Ba2H3I (#164); DFT-r2SCAN; formation enthalpy -1.06 eV per atom
BaCu2S2 (C2/m), interstitial H; r²SCAN, against HSE06's band edges; donor level below the CBM 1.12 eV; acceptor level of interstitial hydrogen above the valence-band maximum 0.56 eV; ionisation energy of the defect's deepest level with respect to the closer band edge 0.56 eV
DyNi2Ge2 (103) surface (#139); RPBE (remark: on (103), nearest to Ge); RPBE dissociative adsorption energy of N2 (adjacent fragments) 1.32 eV
BaReRuP2 (I-4m2); DFT-PBE; volume 20.4 Å3/atom
AuAl2 (C1) structure at a richness in aluminum of 0.7; our DFT code (PBE, five facets); contribution of the dominant facets to the total surface area 51.7 %
Mg3(BO3)2 (#58); DFT-PBEsol; volume 9.3 Å3/atom; vs lab value: volume 9.29 Å³/atom (diffraction)
Zn3S2F2 (#119); DFT-r2SCAN; volume 16.8 Å3/atom
CaNd8S9F8 (#38); DFT-r2SCAN (remark: 4f moments left out); net magnetic moment μ 0.00 μ_B/atom
Cs2SnO2 (P21/m), (001) surface; vdW-DF-cx; E_surf 0.20 J/m²
ZnSe, doped with 10^19.55 cm⁻³ N, grown at 700 °C with anion share 0 and 10^0 bar of hydrogen; VASP (PBEsol with hybrid band edges); log10 of the hole concentration in cm⁻³ 15.15; log10 of the number of compensating elementary charges per cm³ 17.27
BiAlTeO6 (P312); r²SCAN+D4; electron band mass 0.71 m₀
LaScO3 (001) surface (#74); DFT-r2SCAN; E_surf 1.33 J/m²
ordered Hf0.5Zr0.5O (010) surface (#8); DFT-r2SCAN; E_surf 1.80 J/m²
RbSnTeCl (Pmn21); derived from a search for surface states (r²SCAN); surface band gap as a percentage of the bulk gap at the semi-local level 99 %
SrSn2Br6 (C2/m); r²SCAN, averaged at 300 K; direction-averaged hole mass 5.40 m₀
LaRh3 (#166); DFT-r2SCAN; crystal density 10.28 g/cc; formation energy with respect to competing phases -1 meV atom⁻¹; atomization energy per atom 5.61 eV per atom; Fermi-level density of states 0.99 per eV per atom
Re2B (211) surface (#140); DFT-PBE; E_surf 2.53 J/m²
ZrIr5AuAl3 (100) surface (#123); DFT-r2SCAN; E_surf 2.30 J/m²
LiZnVO4 (#63); DFT-r2SCAN; volume 10.7 Å3/atom
GaSe, doped with 10^16.2 cm⁻³ Cd, grown at 750 °C with anion share 0.9; our DFT code (r²SCAN); log10 of the hole concentration in cm⁻³ 16.11; acceptor binding energy 0.124 eV; supersaturation of the dopant -0.405 eV
Mg2ZrNi2 (#139); DFT-r2SCAN; net magnetic moment μ 0.00 μ_B/atom
Cu3Rh on Rh(111); RPBE; d-band center -2.04 eV; minimum site-exchange energy with the second layer 0.42 eV
6R-TaSe2 (#160); optB86b-vdW; volume 21.9 Å3/atom; vs lab value: TaSe2 (P63/mmc): volume 21.75 Å³/atom (diffraction)
ScCo6P4 (#187); DFT-r2SCAN; volume 11.3 Å3/atom
ordered Mg0.75Hg0.25Te (#215); DFT-HSE06; calculated Eg^dir 1.78 eV
BiCuO2 (#11); DFT-HSE06; calculated bandgap 1.83 eV
AcPd2In3 (#63); DFT-PBE; volume 23.7 Å3/atom
LiPbIO6 (#149); r²SCAN+rVV10; crystal density 7.19 g/cc; atomization energy per atom 3.50 eV per atom
fluorite-type TmH2; DFT-r2SCAN (remark: 4f levels left out); calculated bandgap 0.00 eV
Ir Σ5(310) with Be and Zr; DFT-PBE; grain boundary energy per unit area -0.532 J/m²; interfacial separation energy 5.05 J/m²; segregation energy ΔE_seg for the least favourably bound solute atom -1.18 eV; eGB 1.27 Å
Y2CdO4 (#227); DFT-r2SCAN; crystal density 5.44 g/cc; formation energy with respect to competing phases 82 meV atom⁻¹; atomization energy per atom 6.00 eV per atom
BN: monolayer hexagonal BN with 1 O added, and 2 B and 1 N removed, structure 2af4b7; our DFT code (PBEsol); net change in energy since the start -0.77 eV